Calculated properties

* GeS2 (P6_222): r²SCAN electron effective mass 0.21 electron masses
* B27 FeB, +1.6% equibiaxial strain in (001), other strain components zero: r²SCAN density of states within about 0.2 eV of the Fermi level 0.586 states/eV per atom, spin polarisation near the Fermi level -41.73 %, largest spin moment on one atom 2.056 μB; vs experimental value: unstrained FeB (Pnma): ordered moment 1.1 μB (for Fe, 4 K, magnetisation)
* Hf2TaCN2 (Pm): GGA-PBEsol volume 11.3 Å³ per atom
* Pb5STe4 (I4/mmm), +2% biaxial strain in the (001) plane: HSE theoretical band gap 0.86 eV
* LaLuCO (R3m), under uniaxial strain of +3% in the [0001] direction, other dimensions fixed: r²SCAN theoretical band gap 0.59 eV
* Si6GeSn5 (P3m1), -3% equibiaxial strain in (0001), other strain components zero: GGA-PBE energy relative to the unstrained cell 24.37 meV/atom, mean in-plane stress, positive in tension -5.102 GPa
* HfZrS4 (P-3m1): PBE+D3(BJ) electron effective mass 0.62 electron masses
* Pt2Sn (P6_3/mmc), external pressure of 10 GPa: SCAN density of states within about 0.2 eV of the Fermi level 0.375 states/eV per atom
* Tl2MnF4 (P4_122): PBE+U magnetic moment 0.71 μB per atom
* In2GaAlO6 (R3), under biaxial strain of -4.5% in the (0001) plane: SevenNet-0 (machine-learned potential) volume 10.5 Å³ per atom
* Ga4TeSeS2 (P3m1): PET-OMat-S+D3(BJ) (machine-learned potential) shear modulus (Hill average) 17.93 GPa, Young's modulus (Hill average) 45.01 GPa, elastic constant C11 87.37 GPa, elastic constant C12 22.66 GPa, elastic constant C13 10.89 GPa, elastic constant C33 38.12 GPa
* Mg4Zn3O7 (R-3m), under biaxial strain of -1.2% in the (0001) plane: rigid-ion Morse (force field) energy relative to the unstrained cell 3.162 meV/atom, mean in-plane stress, positive in tension -4.623 GPa
* MnBiS3 (C2/m): rev-vdW-DF2 electron effective mass 0.57 electron masses
* In2GaSbAs2 (Cm): PET-OMat-S (machine-learned potential) lowest optical phonon at the zone centre (negative if imaginary) 46.25 cm⁻¹
* GeSi3 (P3m1), under biaxial strain of +3% in the (0001) plane: Tersoff (force field) volume 21.6 Å³ per atom
* GeSi2 (Cm), uniaxial strain ∥ [010]: -1%: Tersoff (force field) volume 20.7 Å³ per atom
* RuNiSi (F-43m): GGA-PBEsol formation energy 0.03 eV per atom
* MgZnCo2F10 (C2): LAK magnetic moment 0.57 μB per atom
* Ta2O5 (Cmmm), under biaxial strain of +0.75% in the (001) plane: revPBE energy relative to the unstrained cell 2.611 meV/atom, mean in-plane stress, positive in tension 3.835 GPa
* CoNi2Cu3 (Pmmm), -3% uniaxial strain along [010]: SCAN theoretical band gap 0.00 eV
* YInGa2Al2P6 (Cm), -2.4% equibiaxial strain in (010), other strain components zero: GGA-PBEsol energy relative to the unstrained cell 14.78 meV/atom, mean in-plane stress, positive in tension -4.430 GPa
* GaAlN2 (P3m1), under biaxial strain of +2.4% in the (0001) plane: PET-OMat-S (machine-learned potential) energy relative to the unstrained cell 16.19 meV/atom, mean in-plane stress, positive in tension 9.291 GPa
* Al2PAs (P3m1), sheared by +2.4% between the [1-100] and [0001] axes: HSE06@PBE theoretical band gap 2.38 eV
* TiMo3Co8 (P-4m2): GGA-PBE density of states within about 0.4 eV of the Fermi level 1.593 states/eV per atom, spin polarisation near the Fermi level -12.63 %, largest spin moment on one atom 0.561 μB